Simulation summary

| Compound | Space group | Method | Formation energy [eV atom⁻¹] | lab value |
|---|---|---|---|---|
| Rh2S3 | Pbcn | r2SCAN meta-GGA | -0.63 | formation enthalpy -260 kJ/mol (298 K, thermochemical tables) |
| Ruddlesden-Popper Ba₂SnO₄ | No. 139 | HSE06 hybrid DFT | -2.40 | - |
| Zn₆Ge₃Se₅S₇ | No. 8 | r2SCAN meta-GGA | -0.67 | - |
| Zn2H3(BF4) | C2 | HSE06+D3 | -1.50 | - |
| Ta₃Ir₃ZnSb₂ | No. 44 | r2SCAN meta-GGA | -0.55 | - |
| LiZnGe | No. 216 | r2SCAN meta-GGA | -0.16 | - |
| NbB | No. 225 | r2SCAN meta-GGA | -0.69 | - |
| ZrAsTe | No. 71 | r2SCAN meta-GGA | -1.02 | - |
| KTh₂Se₄S₂ | No. 71 | r2SCAN+rVV10 | -1.78 | - |
| Sc₂Al | No. 194 | r2SCAN meta-GGA | -0.38 | - |
| Li2AgSi2 | I41/amd | r2SCAN meta-GGA | -0.15 | - |
| Sn2IF3 | Cmcm | r2SCAN+rVV10 | -1.98 | - |
| CaBeBr₄ | No. 63 | rev-vdW-DF2 | -1.52 | - |
| V3Ga2Al7 | Fmmm | r2SCAN meta-GGA | -0.30 | - |
| CaAuCl3 | P2/m | r2SCAN+rVV10 | -1.69 | - |
| Li₉Cr₂F₁₅ | No. 147 | r2SCAN+U | -3.14 | - |
| Bi2GeTe4 | R3m | rev-vdW-DF2 | -0.17 | Bi2GeTe4 (R-3m): formation enthalpy -114 kJ/mol |
| rhombohedral BaTiO3 | R3m | HSE06 hybrid DFT | -3.23 | BaTiO3 (P4mm): formation enthalpy -1659.8 kJ/mol (298 K) |
| NaTlBi₂Se₄ | No. 166 | r2SCAN meta-GGA | -0.68 | - |
| Cd₃Se | No. 123 | r2SCAN meta-GGA | -0.08 | - |
| ScNbC2 | R-3m | r2SCAN meta-GGA | -0.75 | - |
| CaLa₃N | No. 221 | r2SCAN meta-GGA | -0.53 | - |
| HgAl₂O₄ | No. 227 | HSE06 hybrid DFT | -2.24 | - |
| NaPtB | Pbam | r2SCAN meta-GGA | -0.37 | - |